Simulation summary

## hexagonal KF [P6₃/mmc]
PET-OMat-S+D3(BJ) (machine-learned potential) results
volume: 23.3 Å³ per atom
experimental value: KF (Fm-3m): volume 19.11 Å³/atom (diffraction)

## tetragonal CaAuZn₂Si [I4mm], -3.6% uniaxial strain parallel to [100]
DFT (PBEsol) results
volume: 18.0 Å³ per atom